Simulation summary

HISS run on AgCu2Al4 (space group R-3m), on the lattice of AgCu2Sn4 finished: calculated band gap Eg = 0.00 eV
HSE06 run on HfMoVTe6 (space group P3m1) finished: calculated band gap Eg = 0.00 eV
r²SCAN run on Mn₈Co₁₀NiPd (space group I4/mmm) finished: net magnetization = 1.88 Bohr magnetons per atom
MACE-MPA-0 (machine-learned potential) run on Ca₃Au₂Mg₂Sb₄ (space group P3̄m1) finished: bulk modulus K = 46 GPa
vdW-DF-cx run on AgLuTe2 (space group R-3m) finished: conduction-band effective mass = 0.23 m_e
HSE06 run on ScU3Cu8Si8 (space group I4mm), +4.5% biaxial strain in the (001) plane, other dimensions held finished: average DOS within approximately ±0.4 eV of the Fermi level = 0.300 states/eV per atom, degree of spin polarisation around EF = 17.47 %, max. atomic spin moment ms = 2.182 Bohr magnetons
r²SCAN run on yuanjiangite (AuSn) finished: average DOS within approximately ±0.2 eV of the Fermi level = 0.311 states/eV per atom, ⟨vF⟩ = 11.87 10⁵ m/s, G_VRH = 22.83 GPa, aggregate Young's modulus Y (VRH) = 62.92 GPa, elastic tensor component C11 = 108.3 GPa, elastic tensor component C12 = 78.58 GPa [observed: Young's modulus 87 GPa (δ, bulk specimen, nanoindentation)]
r²SCAN run on Ba₂LiAg₃In₄ (space group P4̄m2) finished: ΔHf = -0.36 eV per atom
PBEsol run on Ru₃Ag₂Co₇ (space group P3m1) finished: average DOS within approximately ±0.4 eV of the Fermi level = 1.020 states/eV per atom, degree of spin polarisation around EF = -28.49 %, max. atomic spin moment ms = 1.670 Bohr magnetons
MACE-MPA-0 (machine-learned potential) run on Re₃PtS₄Te₄ (space group R3m) (remark: without LO-TO splitting) finished: highest optical phonon frequency at Γ = 398 cm⁻¹
AM05 run on LuTaSe4 (space group P2/c) finished: calculated Eg^dir = 0.480 eV
HSE06 run on LaY3Hf4O14 (space group R-3m) finished: average volume per atom = 13.2 Å3/atom
PBEsol run on Tl₂PBi (space group I4̄2d), sheared by +1.5% between the [001] and [110] axes finished: average DOS within approximately ±0.2 eV of the Fermi level = 0.141 states/eV per atom, E_strained − E_unstrained = 0.482 meV per atom, shear stress τ = 0.299 GPa
LDA run on SrAsF (space group Cmcm) (remark: doubtful: the k-mesh, or the interpolation on it, may be too coarse) finished: average DOS within approximately ±0.2 eV of the Fermi level = 0.138 states/eV per atom
PBEsol run on Ag₂Sn (space group Cmcm) finished: average volume per atom = 19.1 Å3/atom
r²SCAN run on Ti5MoCo4 (space group P4/mmm) finished: average DOS within approximately ±0.2 eV of the Fermi level = 0.987 states/eV per atom
MACE-MPA-0 (machine-learned potential) run on RuNi₅ (space group Amm2), biaxial ε∥ = +1.2%, (010) plane finished: average volume per atom = 11.6 Å3/atom
LDA run on Li₅HF₄ (space group R3̄m), +4.5% (0001) biaxial strain, out-of-plane dimension fixed (remark: doubtful) finished: conduction-band effective mass = 0.75 m_e
LDA run on Ca2Ti2SnO8 (space group C2/m) (remark: doubtful) finished: conduction-band effective mass = 2.11 m_e
r²SCAN run on Ir₄Pt₆Ni₂CuAu₃ (space group P1) (remark: doubtful: it includes the strain energy of another functional's geometry) finished: ΔHf = 0.08 eV per atom
PBEsol run on HfTa₄CN₄ (space group R3m) finished: average DOS within approximately ±0.2 eV of the Fermi level = 0.353 states/eV per atom
r²SCAN+rVV10 run on Mg₂Pd₅P₂ (space group P4/mmm) finished: ΔHf = -0.67 eV per atom
r²SCAN run on Ga5NP4 (space group Imm2) finished: theoretical density = 4.437 g/cc, mean NN distance = 2.204 Å, a = 3.725 Å, b lattice parameter = 18.71 Å, c lattice constant = 5.225 Å, mean bond length between the P site and its 4 nearest neighbours = 2.341 Å
HSE06 run on ZrPdAuIn (space group F4̄3m), +2% (111) biaxial strain, out-of-plane dimension fixed finished: calculated band gap Eg = 0.00 eV
HSE06 run on CsKCd₂As₂ (space group P3m1), in the unit cell of CsKPb₂As₂ finished: calculated band gap Eg = 0.00 eV
vdW-DF3-opt2 run on TlPb₂F₅ (space group I4/mmm) finished: calculated band gap Eg = 3.54 eV
PBEsol run on Ti₃MoRu₃Co (space group P4mm) finished: average DOS within approximately ±0.2 eV of the Fermi level = 0.612 states/eV per atom, degree of spin polarisation around EF = -4.40 %, max. atomic spin moment ms = 1.267 Bohr magnetons
PBEsol+DMFT run on Fe₂Cu₄SeS₃ (space group Cm) finished: maximum long-time d-shell magnetic moment in the paramagnetic phase = 0.558 Bohr magnetons, largest instantaneous d-electron local moment = 1.829 Bohr magnetons, ratio of the quasiparticle effective mass to the band mass = 1.426
HSE06 run on K₂CaBr₄ (space group I4/mmm) finished: ΔHf = -2.04 eV per atom
r²SCAN run on BaV₃O₈ (space group C2/m), biaxial ε∥ = +1%, (001) plane finished: average DOS within approximately ±0.4 eV of the Fermi level = 0.158 states/eV per atom, degree of spin polarisation around EF = 97.92 %, max. atomic spin moment ms = 0.903 Bohr magnetons, E_strained − E_unstrained = 0.829 meV per atom, average in-plane stress (tensile positive) = 1.124 GPa
r²SCAN+SOC run on Hf2Ge (space group I4/mcm) finished: calculated band gap Eg = 0.00 eV [observed: band gap 0 eV (metallic, no gap)]
HISS run on Ti₄Ru₂NiAl₉ (space group P4mm), uniaxially strained by +3% along [001], zero transverse strain finished: average DOS within approximately ±0.4 eV of the Fermi level = 0.457 states/eV per atom, E_strained − E_unstrained = 8.187 meV per atom, uniaxial stress (tension positive) = 5.865 GPa